Task: estimate the DFT-r2SCAN result for a neutral Pb vacancy in AgPbBr₃ [Pm, No. 6] (supercell of 35 atoms).
Answer: mean radial displacement of the defect's first coordination shell (positive outward) -0.064 angstrom and maximum host-atom displacement 0.573 angstrom

Q: What does DFT-HSE06 give for a (112̄0) slab of LaZnAsN [P6₃mc, No. 186] (6.0 Å thick film)?
A: The density of states N(E) averaged over approximately EF ± 0.2 eV is 0.743 states/eV per atom.

Task: estimate the DFT-HSE06 result for a Cd-on-Al substitution in gadolinium orthoaluminate perovskite (dopant: Cd, 25%).
Answer: calculated width of the largest electronic gap close to EF 5.495 eV, calculated E_LUMO − E_HOMO 0.550 eV, total magnetic moment per cell 29 Bohr magnetons and highest spin magnetic moment among all atomic sites 6.925 Bohr magnetons
In the lab, undoped GdAlO3 (Pnma) shows an optical gap of 7.08 eV (host exciton energy).

Q: What does DFT-PBEsol give for a (101̄1) slab of BaMg₃ [P6₃/mmc, No. 194] (8.2 Å thick film)?
A: The workfunction is 3.00 eV.

Task: estimate the DFT-PBEsol result for a (101) slab of La₃Zn₂ [I4/mmm, No. 139] (11.0 Å thick film).
Answer: calculated energy band gap 0.00 eV

Task: estimate the DFT-HSE06 result for a neutral Al-on-Ru antisite defect (next to 4 Al, 1 Nb and 3 Ti) in Ti₂NbRu₆Al₃ [P3̄m1, No. 164] (pure-element reservoirs, 36-atom supercell) (remark: doubtful: it includes the strain energy of another functional's geometry).
Answer: E_f -0.27 eV

Q: What does DFT-r2SCAN give for La₂GaN₃ [C2/c, No. 15]?
A: The calculated direct band gap is 2.189 eV.

Task: estimate the BEEF-vdW result for an ultrathin sheet of BiSb₂GaTe₆ [Cm, No. 8] (1 monolayer).
Answer: EA 4.55 eV

Q: What does r2SCAN+rVV10 give for Se substituting for N in CuPN2 [I-42d] (1 in 20)?
A: The substitutional energy is 4.32 eV.

Task: estimate the r2SCAN+SOC result for a W-on-Ti substitution (14-fold site) in Ti₃NbMn₄ [Pmmm, No. 47] (substitution level 1/12).
Answer: substitutional energy -0.18 eV

Task: estimate the DFT-HSE06 result for Ba₆IrPt₂ [R3̄, No. 148].
Answer: density of states N(E) averaged over approximately EF ± 0.4 eV 0.549 states/eV per atom

Q: What does DFT-PBEsol give for B1 common salt?
A: The cell volume per atom is 22.1 Å3/atom.
As measured, NaCl (Fm-3m) has a volume of 22.19 Å³/atom (diffraction).